Simulation summary

| crystal | system | theory | theoretical band gap [eV] | experiment |
|---|---|---|---|---|
| chalcopyrite magnesium silicon phosphide | +3% strain applied along the [100] axis | M06-SX | 1.87 | unstrained MgSiP2 (chalcopyrite, I-42d): band gap 2.34 eV (UV-vis-NIR transmittance) |